compound	space group	system	observed	theory	remark	result
Mg2PdAl	P4/mmm, #123	uniaxial strain ∥ [100]: -1.2%	-	r2SCAN	-	unit-cell edge length c 4.111 Å; density ρ 4.504 g/cc; mean NN distance 2.857 Å; d_min(Pd–first shell) 2.857 Å; maximum first-shell Pd–neighbour separation r_max 2.894 Å; average strain perpendicular to the loading direction 0.509 %
Nb4O5	P42/nmc, #137	+2.4% (100) biaxial strain	unstrained Nb4O5 (P42/nmc): a = 6.651, c = 4.814 Å (diffraction)	r2SCAN	-	unit-cell edge length c 4.926 Å; density ρ 6.851 g/cc; mean NN distance 2.110 Å; d_min(O–first shell) 2.092 Å; maximum first-shell O–neighbour separation r_max 2.222 Å; relative change in the (100) interplanar spacing -2.165 %
PrAgAl3	I4mm	-0.75% biaxial strain in the (100) plane	-	PBEsol	-	unit-cell edge length c 10.98 Å; density ρ 5.514 g/cc; mean NN distance 2.643 Å; d_min(Pr–first shell) 3.166 Å; maximum first-shell Pr–neighbour separation r_max 3.611 Å; relative change in the (100) interplanar spacing 0.636 %
BiCrF6	R-3, #148	-	-	HSE06	-	unit-cell edge length c 14.47 Å; density ρ 4.716 g/cc; mean NN distance 1.958 Å
C6H9FO4	P212121	-	a = 7.357, b = 8.286, c = 11.789 Å (150 K, diffraction, on the paper's own axes)	r²SCAN+D3(BJ)	doubtful: two programs disagree under rVV10	unit-cell edge length c 11.53 Å
Sn2GePb	P-6m2	+0.8% biaxial strain in the (10-10) plane	-	r2SCAN	-	unit-cell edge length c 15.19 Å; density ρ 6.342 g/cc; mean NN distance 2.729 Å; d_min(Pb–first shell) 2.863 Å; maximum first-shell Pb–neighbour separation r_max 2.998 Å; relative change in the (10-10) interplanar spacing -0.581 %
SNF	P-421c, #114	pressurized to 1 GPa	SNF (P-421c) at ambient pressure: a = 9.193, c = 4.299 Å (single crystal, X-ray diffraction)	r²SCAN+D3(BJ)	doubtful: two programs disagree under rev-vdW-DF2	unit-cell edge length c 4.043 Å; volume change -4.622 %
Ag7Zr6F31	R-3, #148	uniaxial strain ∥ [11-20]: +1%	unstrained Ag7Zr6F31 (R-3): a = 14.009, c = 9.79 Å (diffraction)	HSE06	-	unit-cell edge length c 9.876 Å; density ρ 5.560 g/cc; mean NN distance 2.172 Å; d_min(Ag–first shell) 2.470 Å; maximum first-shell Ag–neighbour separation r_max 3.210 Å; average strain perpendicular to the loading direction -0.363 %
YPdAl5	P4/mmm, #123	uniaxial strain ∥ [100]: -0.5%	-	r2SCAN	-	unit-cell edge length c 6.885 Å; density ρ 4.317 g/cc; mean NN distance 2.673 Å; d_min(Y–first shell) 2.972 Å; maximum first-shell Y–neighbour separation r_max 3.037 Å; average strain perpendicular to the loading direction 0.078 %
ordered FrNa0.5Li0.5Se	P-4m2, #115	uniaxial strain ∥ [100]: -3%	-	HSE06	-	unit-cell edge length c 8.357 Å; density ρ 5.383 g/cc; mean NN distance 3.093 Å; d_min(Na–first shell) 2.815 Å; maximum first-shell Na–neighbour separation r_max 2.864 Å; average strain perpendicular to the loading direction 1.058 %
Hf4Nb4Mo	I4/mmm, #139	uniaxial strain ∥ [100]: -1.2%	-	r2SCAN	-	unit-cell edge length c 3.356 Å; density ρ 11.29 g/cc; mean NN distance 2.806 Å; d_min(Mo–first shell) 2.817 Å; maximum first-shell Mo–neighbour separation r_max 2.817 Å; average strain perpendicular to the loading direction 0.393 %
InBi	P4/nmm, #129	-1.2% (100) biaxial strain	unstrained InBi (tetragonal PbO (B10) type, P4/nmm): c = 4.781 Å (X-ray diffraction)	r2SCAN	-	unit-cell edge length c 5.247 Å; density ρ 8.628 g/cc; mean NN distance 3.077 Å; d_min(Bi–first shell) 3.077 Å; maximum first-shell Bi–neighbour separation r_max 3.093 Å; relative change in the (100) interplanar spacing 1.248 %
akimotoite (MgSiO3)	R-3	-4.5% uniaxial strain along [1-100]	unstrained MgSiO3 (akimotoite (ilmenite type), R-3): a = 4.746, c = 13.511 Å (298 K, X-ray diffraction); unstrained MgSiO3 (ilmenite structure, R-3): density 3.795 g/cm³ (298 K)	HSE06	-	unit-cell edge length c 13.66 Å; density ρ 3.909 g/cc; mean NN distance 1.789 Å; d_min(Mg–first shell) 1.960 Å; maximum first-shell Mg–neighbour separation r_max 2.205 Å; average strain perpendicular to the loading direction 1.158 %
ZrTaRu2	P4/mmm, #123	uniaxial strain ∥ [100]: +1.2%	-	r2SCAN	-	unit-cell edge length c 6.601 Å; density ρ 11.88 g/cc; mean NN distance 2.755 Å; d_min(Ru–first shell) 2.725 Å; maximum first-shell Ru–neighbour separation r_max 3.500 Å; average strain perpendicular to the loading direction -0.413 %
ordered W0.75Mo0.25O3	I4mm, #107	uniaxial strain ∥ [100]: +2.4%	-	r2SCAN	-	unit-cell edge length c 7.875 Å; density ρ 6.118 g/cc; maximum first-shell Mo–neighbour separation r_max 1.940 Å; average strain perpendicular to the loading direction -0.474 %
AgMnTe2	R3m, #160	-	-	PBEsol	not the ground state; doubtful	unit-cell edge length c 21.46 Å
Sb2Te3	R-3m, #166	-0.75% (10-10) biaxial strain	unstrained Sb2Te3 (trigonal, R-3m): density 6.505 g/cm³	r²SCAN+D3(BJ)	-	unit-cell edge length c 58.46 Å; density ρ 6.640 g/cc; mean NN distance 3.010 Å; d_min(Sb–first shell) 2.971 Å; maximum first-shell Sb–neighbour separation r_max 3.185 Å; relative change in the (10-10) interplanar spacing 1.161 %
RuCu3Al5	I-4m2, #119	uniaxial strain ∥ [100]: -1.2%	-	r2SCAN	-	unit-cell edge length c 17.70 Å; density ρ 5.122 g/cc; mean NN distance 2.421 Å; d_min(Al–first shell) 2.397 Å; maximum first-shell Al–neighbour separation r_max 3.058 Å; average strain perpendicular to the loading direction 0.407 %
dreyerite (BiVO4)	-	+1.6% (100) biaxial strain	unstrained BiVO4 (dreyerite, I41/amd): density 6.25 g/cm³ (X-ray); unstrained BiVO4 (I41/amd): a = 7.303, c = 6.584 Å (diffraction)	HSE06	-	unit-cell edge length c 6.522 Å; density ρ 6.141 g/cc; mean NN distance 1.817 Å; d_min(V–first shell) 1.706 Å; maximum first-shell V–neighbour separation r_max 1.713 Å; relative change in the (100) interplanar spacing -1.086 %
BaNiTe2O8	R-3, #148	parallel (FM) spin order	-	PBEsol	doubtful	unit-cell edge length c 22.14 Å
kesterite-type Cu2ZnSnSe4	-	uniaxial strain ∥ [100]: -1%	Cu2ZnSnSe4 (tetragonal, I-4): density 5.657 g/cm³ (single crystal, grown by chemical transport, X-ray density); unstrained Cu2ZnSnSe4 (I-4): a = 5.692, c = 11.344 Å (powder X-ray diffraction)	r2SCAN	-	unit-cell edge length c 11.43 Å; density ρ 5.644 g/cc; mean NN distance 2.439 Å; d_min(Zn–first shell) 2.461 Å; maximum first-shell Zn–neighbour separation r_max 2.462 Å; average strain perpendicular to the loading direction 0.385 %
Li4CuBr5	R3m, #160	uniaxial strain ∥ [11-20]: +1%	-	HSE06	-	unit-cell edge length c 50.38 Å; density ρ 3.285 g/cc; mean NN distance 2.517 Å; d_min(Cu–first shell) 2.488 Å; maximum first-shell Cu–neighbour separation r_max 2.507 Å; average strain perpendicular to the loading direction -0.294 %
In5C3N	P63mc, #186	+0.75% (10-10) biaxial strain	-	r2SCAN	-	unit-cell edge length c 25.53 Å; density ρ 6.810 g/cc; mean NN distance 2.201 Å; d_min(In–first shell) 2.144 Å; maximum first-shell In–neighbour separation r_max 2.492 Å; relative change in the (10-10) interplanar spacing -0.603 %
Zr4GaSiC2	P-6m2, #187	-1.2% (10-10) biaxial strain	-	r2SCAN	-	unit-cell edge length c 13.65 Å; density ρ 6.182 g/cc; mean NN distance 2.437 Å; d_min(Zr–first shell) 2.286 Å; maximum first-shell Zr–neighbour separation r_max 2.325 Å; relative change in the (10-10) interplanar spacing 0.758 %
Ba4BiO6	R-3c, #167	+1.2% (10-10) biaxial strain	-	r2SCAN	-	unit-cell edge length c 13.13 Å; density ρ 6.665 g/cc; mean NN distance 2.457 Å; d_min(O–first shell) 2.284 Å; maximum first-shell O–neighbour separation r_max 2.291 Å; relative change in the (10-10) interplanar spacing -1.149 %
CoAl6Ge2	P-6, #174	uniaxial strain ∥ [11-20]: -3%	-	r2SCAN	-	unit-cell edge length c 3.780 Å; density ρ 4.181 g/cc; mean NN distance 2.439 Å; d_min(Co–first shell) 2.343 Å; maximum first-shell Co–neighbour separation r_max 2.498 Å; average strain perpendicular to the loading direction 1.123 %
FePt2Ni	P4/mmm	-0.5% uniaxial strain along [100]	unstrained FePt2Ni (ferronickelplatinum, P4/mmm): a = 3.871, c = 3.635 Å, density 15.39 g/cm³	PBEsol	-	unit-cell edge length c 3.640 Å; density ρ 15.91 g/cc; mean NN distance 2.628 Å; d_min(Fe–first shell) 2.628 Å; maximum first-shell Fe–neighbour separation r_max 2.690 Å; average strain perpendicular to the loading direction 0.186 %
Y5LiIn4	P4/mmm	+0.8% uniaxial strain along [100]	-	r2SCAN	-	unit-cell edge length c 19.58 Å; density ρ 5.754 g/cc; mean NN distance 3.234 Å; d_min(In–first shell) 3.205 Å; maximum first-shell In–neighbour separation r_max 4.015 Å; average strain perpendicular to the loading direction -0.291 %
CaNi3Si2	P6/mmm, #191	-2% (10-10) biaxial strain	-	r2SCAN	-	unit-cell edge length c 3.500 Å; density ρ 5.577 g/cc; mean NN distance 2.407 Å; d_min(Ni–first shell) 2.288 Å; maximum first-shell Ni–neighbour separation r_max 2.612 Å; relative change in the (10-10) interplanar spacing 1.838 %
GeI3	R-3, #148	+1.5% (10-10) biaxial strain	-	HSE06+D3	-	unit-cell edge length c 23.81 Å; density ρ 3.939 g/cc; mean NN distance 2.502 Å; d_min(I–first shell) 2.512 Å; maximum first-shell I–neighbour separation r_max 2.514 Å; relative change in the (10-10) interplanar spacing -0.567 %
W2MnPtNi2	P4mm, #99	+1.6% (100) biaxial strain	-	PBEsol	-	unit-cell edge length c 11.41 Å; density ρ 15.12 g/cc; mean NN distance 2.622 Å; d_min(Ni–first shell) 2.614 Å; maximum first-shell Ni–neighbour separation r_max 2.693 Å; relative change in the (100) interplanar spacing -0.957 %
ordered Sc0.6In0.2Al0.2N	R3m, #160	-0.75% (10-10) biaxial strain	-	r2SCAN	-	unit-cell edge length c 38.08 Å; density ρ 5.254 g/cc; mean NN distance 2.196 Å; d_min(In–first shell) 2.278 Å; maximum first-shell In–neighbour separation r_max 2.296 Å; relative change in the (10-10) interplanar spacing 0.454 %